ScGa2CrO6 in R3, no. 146; HSE06; Voigt–Reuss–Hill shear modulus 95.54 GPa; VRH-averaged elastic modulus E 249.5 GPa; C11 370.3 GPa; C12 175.9 GPa; C13 132.3 GPa; C33 319.4 GPa
MgHfSn2 in R-3m, no. 166; PET-OMAD-S (machine-learned potential); Voigt–Reuss–Hill shear modulus 37.51 GPa; VRH-averaged elastic modulus E 96.48 GPa; C11 122.4 GPa; C12 56.08 GPa; C13 41.33 GPa; C33 155.3 GPa
TaW5Au2 in P-4m2; PET-OMAD-S (machine-learned potential); Voigt–Reuss–Hill shear modulus 70.13 GPa; VRH-averaged elastic modulus E 193.1 GPa; highest Γ-point phonon frequency of the simulation cell 237.6 cm-1; energy of mixing ΔE_mix (reference states: W3Au and Ta3Au, both in space group Pm-3n) -5.529 meV atom⁻¹; Voigt-Reuss-Hill Poisson ratio ν_VRH 0.377; v_L (polycrystal) 4.284 km s⁻¹
MgSc2GeO6 in R3, no. 146; PBEsol; Voigt–Reuss–Hill shear modulus 84.26 GPa; VRH-averaged elastic modulus E 216.3 GPa; C11 314.5 GPa; C12 147.4 GPa
Fe4Co8In3Ga in Pm-3m, no. 221; PET-OMat-S (machine-learned potential); Voigt–Reuss–Hill shear modulus 64.89 GPa; VRH-averaged elastic modulus E 172.0 GPa; highest Γ-point phonon frequency of the simulation cell 268.3 cm-1; energy of mixing ΔE_mix (reference states: FeCo2Ga and FeCo2In, both in space group Fm-3m) 3.486 meV atom⁻¹; Voigt-Reuss-Hill Poisson ratio ν_VRH 0.325; v_L (polycrystal) 5.299 km s⁻¹
Zn4Hg4SeSTe6 in Cm, no. 8; Stillinger-Weber (force field); Voigt–Reuss–Hill shear modulus 17.88 GPa; VRH-averaged elastic modulus E 47.90 GPa; highest Γ-point phonon frequency of the simulation cell 323.8 cm-1; energy of mixing ΔE_mix (reference states: Zn2Hg2SeTe3 and Zn2Hg2STe3, both in space group P3m1) -0.342 meV atom⁻¹; Voigt-Reuss-Hill Poisson ratio ν_VRH 0.340; v_L (polycrystal) 3.264 km s⁻¹
CsRbAg6Te3S in Cm, no. 8; HSE06; Voigt–Reuss–Hill shear modulus 5.03 GPa; VRH-averaged elastic modulus E 12.76 GPa; energy of mixing ΔE_mix (reference states: CsRbAg6Te4 and CsRbAg6S4, both in space group C2/m) 2.436 meV atom⁻¹; Voigt-Reuss-Hill Poisson ratio ν_VRH 0.269; v_L (polycrystal) 1.846 km s⁻¹; S-wave velocity of the polycrystalline material 1.037 km s⁻¹
As5P3 in P1, no. 1; r²SCAN+D3(BJ); Voigt–Reuss–Hill shear modulus 20.22 GPa; VRH-averaged elastic modulus E 50.38 GPa; alloy formation energy referenced to the Cmce phases of phosphorus and arsenic 36.23 meV atom⁻¹; Voigt-Reuss-Hill Poisson ratio ν_VRH 0.246
zincblende AlN; PBEsol; Voigt–Reuss–Hill shear modulus 118.8 GPa; VRH-averaged elastic modulus E 297.5 GPa; C11 286.1 GPa; C12 157.4 GPa; C44 178.9 GPa; Voigt-Reuss-Hill Poisson ratio ν_VRH 0.253; vs experiment: AlN (P63mc): shear modulus = 135 GPa (isotropic average of measured elastic constants), Poisson's ratio = 0.25 (ceramic, 298 K); AlN (hexagonal, P63mc): Young's modulus = 350 GPa (ceramic, approximate)
Mg6AuGa in I4/mmm; PET-MAD-S 1.6 (machine-learned potential); Voigt–Reuss–Hill shear modulus 14.29 GPa; VRH-averaged elastic modulus E 38.61 GPa; C11 87.31 GPa; C12 15.86 GPa; C13 44.94 GPa; C33 41.79 GPa
Ca2ZrSnP2N2 in P2/m, no. 10; MACE-MPA-0 (machine-learned potential); Voigt–Reuss–Hill shear modulus 56.34 GPa; VRH-averaged elastic modulus E 140.5 GPa; highest Γ-point phonon frequency of the simulation cell 425.5 cm-1; Voigt-Reuss-Hill Poisson ratio ν_VRH 0.247; v_L (polycrystal) 6.199 km s⁻¹; S-wave velocity of the polycrystalline material 3.594 km s⁻¹
Cs2AlHF4 in P4/mmm, no. 123; HSE06; Voigt–Reuss–Hill shear modulus 14.14 GPa; VRH-averaged elastic modulus E 35.47 GPa; C11 46.85 GPa; C12 5.47 GPa; C13 15.87 GPa; C33 50.61 GPa
Hf2Au3 in P4/nmm, no. 129; PET-OMat-S (machine-learned potential); Voigt–Reuss–Hill shear modulus 57.27 GPa; VRH-averaged elastic modulus E 152.1 GPa; C11 184.4 GPa; C12 141.5 GPa; C13 108.6 GPa; C33 237.9 GPa
PdFeTe2 in P-3m1, no. 164; PET-OMat-S (machine-learned potential); Voigt–Reuss–Hill shear modulus 32.13 GPa; VRH-averaged elastic modulus E 88.00 GPa; C11 158.7 GPa; C12 88.94 GPa; C13 86.15 GPa; C33 170.5 GPa
AgInSTe in Cc, no. 9; PBEsol; Voigt–Reuss–Hill shear modulus 15.30 GPa; VRH-averaged elastic modulus E 41.77 GPa; Voigt-Reuss-Hill Poisson ratio ν_VRH 0.365; v_L (polycrystal) 3.566 km s⁻¹; S-wave velocity of the polycrystalline material 1.643 km s⁻¹
Mg2CdZn5O8 in Pm, no. 6; SevenNet-l3i5 (machine-learned potential); Voigt–Reuss–Hill shear modulus 36.29 GPa; VRH-averaged elastic modulus E 99.03 GPa; highest Γ-point phonon frequency of the simulation cell 575.7 cm-1; energy of mixing ΔE_mix (reference states: Mg3Zn5O8 and Cd3Zn5O8, both in space group Pm) 1.437 meV atom⁻¹; Voigt-Reuss-Hill Poisson ratio ν_VRH 0.365; v_L (polycrystal) 5.859 km s⁻¹
La2AsTe in Pmmn; PET-OMAD-S (machine-learned potential); Voigt–Reuss–Hill shear modulus 20.23 GPa; VRH-averaged elastic modulus E 54.81 GPa; Voigt-Reuss-Hill Poisson ratio ν_VRH 0.355; v_L (polycrystal) 3.727 km s⁻¹; S-wave velocity of the polycrystalline material 1.769 km s⁻¹; Debye temperature derived from elastic moduli 188.9 K
WMo10 in C2/m, no. 12; MACE-MPA-0 (machine-learned potential); Voigt–Reuss–Hill shear modulus 114.2 GPa; VRH-averaged elastic modulus E 305.4 GPa; Voigt-Reuss-Hill Poisson ratio ν_VRH 0.338; v_L (polycrystal) 6.511 km s⁻¹; S-wave velocity of the polycrystalline material 3.221 km s⁻¹; Debye temperature derived from elastic moduli 430.0 K
Mg3HfTi2N6 in C2/m, no. 12; SevenNet-l3i5 (machine-learned potential); Voigt–Reuss–Hill shear modulus 118.2 GPa; VRH-averaged elastic modulus E 296.3 GPa; Voigt-Reuss-Hill Poisson ratio ν_VRH 0.253; v_L (polycrystal) 7.902 km s⁻¹; S-wave velocity of the polycrystalline material 4.544 km s⁻¹; Debye temperature derived from elastic moduli 687.8 K
Cd6SSe4Te in C2, no. 5; PET-MAD-S 1.6 (machine-learned potential); Voigt–Reuss–Hill shear modulus 14.58 GPa; VRH-averaged elastic modulus E 39.66 GPa; Voigt-Reuss-Hill Poisson ratio ν_VRH 0.360; v_L (polycrystal) 3.498 km s⁻¹; S-wave velocity of the polycrystalline material 1.636 km s⁻¹; Debye temperature derived from elastic moduli 178.1 K
Sb2STe2 in P2/m, no. 10; PET-OMat-S+D3(BJ) (machine-learned potential); Voigt–Reuss–Hill shear modulus 17.78 GPa; VRH-averaged elastic modulus E 45.31 GPa; highest Γ-point phonon frequency of the simulation cell 211.5 cm-1; Voigt-Reuss-Hill Poisson ratio ν_VRH 0.274
InGaSe3 in Cmc21, no. 36; PET-OMat-S+D3(BJ) (machine-learned potential); Voigt–Reuss–Hill shear modulus 13.36 GPa; VRH-averaged elastic modulus E 35.38 GPa; Voigt-Reuss-Hill Poisson ratio ν_VRH 0.325
BiSb2As5Te6 in Pm, no. 6; MACE-MPA-0 (machine-learned potential); Voigt–Reuss–Hill shear modulus 15.49 GPa; VRH-averaged elastic modulus E 40.32 GPa; highest Γ-point phonon frequency of the simulation cell 181.6 cm-1; energy of mixing ΔE_mix (reference states: Bi3As5Te6 and Sb3As5Te6, both in space group Pm) 5.031 meV atom⁻¹; Voigt-Reuss-Hill Poisson ratio ν_VRH 0.302; v_L (polycrystal) 2.910 km s⁻¹
AuCu2Sn3 in R-3, no. 148; PET-OMat-S (machine-learned potential); Voigt–Reuss–Hill shear modulus 30.89 GPa; VRH-averaged elastic modulus E 81.92 GPa; C11 117.2 GPa; C12 62.48 GPa; C13 55.11 GPa; C33 126.1 GPa